In experiments on CaWO4 (I41/a), the volume is 13.04 Å³/atom (298 K, diffraction). According to PET-MAD-S 1.6 (machine-learned potential), scheelite-type CaWO₄ has a cell volume per atom of 13.0 A^3/atom.

Measurements on BeSe (F-43m) find a highest zone-centre phonon of 501 cm⁻¹ (film, Raman scattering). At the CAM-B3LYP level, zinc-blende BeSe ((111) plane strained biaxially by +2.4%, remaining dimensions unchanged) (remark: without LO-TO splitting) shows a top zone-centre optical mode of 492 cm^-1.

According to DFT-r2SCAN, TiTaNbIr [F-43m] has a total EPC strength λ of 0.387 and an electron mean free path at 300 K of 6.199 nm.

According to r²SCAN+D3(BJ), orthorhombic Ni₂CuAgC₈N₈ [Amm2] has a magnetic moment of 0.10 μB per atom.

At the DFT-PBEsol level, monoclinic Ga₃NSbAs [Cc] shows a polycrystalline longitudinal sound velocity of 4.803 km/s, a transverse wave speed cT in a polycrystalline solid of 2.702 km/s and an elastic-constant Debye temperature TD of 330.8 K.

At the DFT-PBEsol level, Sc3PtGa3Si2 [P-62m] shows a bulk modulus B0 of 118 GPa.

At the DFT-r2SCAN level, rhombohedral ordered In₀.₅Al₀.₅Sb₀.₇₅As₀.₂₅ [R3m] shows a calculated minimum direct energy gap of 0.160 eV.

According to DFT-PBEsol, tetragonal ordered LaSb₀.₅As₀.₅ [P4/mmm] has a shear modulus (VRH average) of 35.48 GPa, a Young's modulus E in the Hill approximation of 89.60 GPa, a highest phonon frequency at q = 0 for the cell used in the calculation of 159.3 cm^-1, a ΔE_mix vs. Fm3̄m LaSb and Fm3̄m LaAs of 46.56 meV per atom, a Poisson's ratio from the Hill-averaged bulk and shear moduli of 0.263 and a polycrystalline longitudinal sound velocity of 4.173 km/s.

In the lab, In2O3 (R-3c) shows a volume of 12.61 Å³/atom (diffraction). According to r²SCAN+D4, orthorhombic In₂O₃ [Pbcn] has a cell volume per atom of 12.3 A^3/atom.

At the SevenNet-0 (machine-learned potential) level, CsNaO2Cl [Cm] (remark: doubtful: it relaxed to a cell whose proportions differ from the given one's by over 8%) shows a cell volume per atom of 23.8 A^3/atom.

At the PET-OMat-S (machine-learned potential) level, trigonal Hf₃VC₂Si₂ [P3m1] shows a C44 of 135.1 GPa, a Poisson's ratio from the Hill-averaged bulk and shear moduli of 0.242, a polycrystalline longitudinal sound velocity of 5.641 km/s, a transverse wave speed cT in a polycrystalline solid of 3.293 km/s and an elastic-constant Debye temperature TD of 445.5 K.

According to DFT (LDA), trigonal ordered Mg₀.₅Cd₀.₅S₀.₅Se₀.₅ [P3m1] ((0001) biaxial strain, ε = +2%) has an energy relative to the unstrained structure of 5.596 meV per atom and a mean in-plane normal stress in the tension-positive convention of 1.693 GPa.

According to DFT-HSE06, InGaAl4P6 [P3m1] (-2% biaxial strain in the (0001) plane) has a calculated band gap of 1.53 eV.

At the SevenNet-l3i5 (machine-learned potential) level, SrIrZn2 [R3m] (-4.5% biaxial strain in the (0001) plane, other dimensions held) (remark: without LO-TO splitting) shows a top zone-centre optical mode of 252 cm^-1.

According to PBEsol+DMFT, orthorhombic CoCu₅ [Cmmm] has a calculated band gap of 0.00 eV.

At the EAM (force field) level, orthorhombic W₂Ti [Cmmm] shows a cell volume per atom of 16.4 A^3/atom.

At the WC level, tetragonal Pt₂CuAl [P4/mmm] (remark: doubtful: it includes the strain energy of another functional's geometry) shows a ΔHf of -0.71 eV/atom.

According to OFR2, monoclinic Ti₆Al₃C₂N [Cm] has an average DOS within approximately ±0.4 eV of the Fermi level of 0.445 states/eV per atom.

According to DFT-PBEsol, tetragonal Na₂ZnSnS₄ [I4̄2m] has a conduction-band effective mass of 0.25 m0.

According to DFT-HSE06, orthorhombic Hf₂CrN₃ [Immm] has an average DOS within approximately ±0.2 eV of the Fermi level of 0.171 states/eV per atom, a spin polarisation in the vicinity of the Fermi level of -11.82 % and a highest spin magnetic moment among all atomic sites of 2.929 μB.

According to r²SCAN+SOC, orthorhombic LaYPtRh [Amm2] has a cell volume per atom of 23.0 A^3/atom.

In experiments on HfO2 (phase not stated), the smallest direct gap is 5.9 eV. According to DFT-HSE06, HfO2 [Pnma] has a calculated minimum direct energy gap of 6.470 eV.

At the SevenNet-l3i5 (machine-learned potential) level, tetragonal MgFe₂SiP [I4mm] (remark: without LO-TO splitting) shows a top zone-centre optical mode of 422 cm^-1.

At the mBEEF level, rhombohedral KBiSeTe [R3m] shows a ΔHf of -0.74 eV/atom.